Simulation summary

With HISS, we obtain for RaSiO3 (P-1) a band gap calculated with HISS of 6.20 eV and a calculated E$_{g}$^dir − E$_{g}$ (HISS) of 0.03 eV.

With r²SCAN+rVV10, we obtain for As$_{3}$Cs$_{2}$P$_{4}$Tl (Pnma, No. 62) a net magnetic moment μ of 0.00 Bohr magnetons per atom.

With r²SCAN+rVV10, we obtain for a (20$\bar{1}$)-oriented surface of As$_{2}$PbPo$_{4}$ (C2/m, No. 12) a surface energy σ of 0.31 J/m².

Calculations on O$_{4}$SrYbZn$_{2}$ (P2$_{1}$/c, No. 14) with r²SCAN yield a modulus of elasticity in shear of 54 GPa and an elastic modulus (E) of 138 GPa.

With r²SCAN+rVV10, we obtain for antimony(III) oxyfluoride (P4/nmm, No. 129) a volume of 13.6 Å³ per atom. Experimentally, SbOF (Pnma) has a volume of 16.62 Å³/atom (diffraction).

Calculations on BeMgTe$_{2}$ (I$\bar{4}$2d, No. 122) (temperature: 300) with r²SCAN+rVV10 yield a κ$_{L}$ along c at 300 K (r2SCAN-BTE) of 14.14 W m-1 K-1.

Calculations on HfPo (P4/nmm, No. 129) with r²SCAN+D4 yield a degree of current spin polarization (negative when minority-spin dominated) of 12 %, an rms Fermi velocity of 2.64 10⁵ m/s, a plasma frequency along the a axis of 2.57 eV, a plasma frequency ω$_{p}$ along b of 2.57 eV, a ħω_p,c of 1.80 eV and a minimum plasma energy ħω_p over all directions of 1.80 eV.

Calculations on a (0001)-oriented surface of bismuth scandate (R$\bar{3}$, No. 148) with r²SCAN yield an ionisation energy of 4.06 eV.

With r²SCAN, we obtain for Ru4Os5Ga3Al3Si9 (P-1) (temperature: 300) a Λ$_{50}$ at 300 K (phonon BTE, r2SCAN) of 78.6 nm.

With r²SCAN, we obtain for Ag$_{6}$Cu$_{2}$Si$_{2}$Zn$_{3}$ (P4/mmm, No. 123) a K$_{0}$ of 109 GPa.

Calculations on Li3CaHf8Zr4N16 (I4/mmm) with r²SCAN yield a difference in reflectivity between polarization directions at a wavelength of 633 nm of 6 points, an imaginary part of the interband dielectric function averaged over 800–2500 nm of 0.2, a volume-normalized absorption cross-section of a small spherical particle in water, averaged over λ = 700–1350 nm of 33.0 μm² per μm³ and a volume-normalized absorption cross-section of a small spherical particle in water, averaged over λ = 400–700 nm of 9.0 μm² per μm³.

With r²SCAN, we obtain for CoISc (F$\bar{4}$3m, No. 216) an rms Fermi velocity of 3.59 10⁵ m/s, a plasma frequency along the a axis of 3.72 eV, a plasma frequency ω$_{p}$ along b of 3.72 eV and a ħω_p,c of 3.72 eV.

With r²SCAN, we obtain for CoFePt (I4mm, No. 107) a K$_{0}$ of 212 GPa.

With GW (G0W0@r²SCAN), we obtain for S$_{2}$SeSrZr (Pnma, No. 62) (start: r²SCAN) a calculated energy band gap of 2.00 eV.

With r²SCAN, we obtain for CuGa (R3) a net magnetic moment μ of 0.00 Bohr magnetons per atom.

With r²SCAN, we obtain for BiGdO$_{8}$V$_{2}$ (I$\bar{4}$m2, No. 119) a modulus of elasticity in shear of 43 GPa and an elastic modulus (E) of 116 GPa.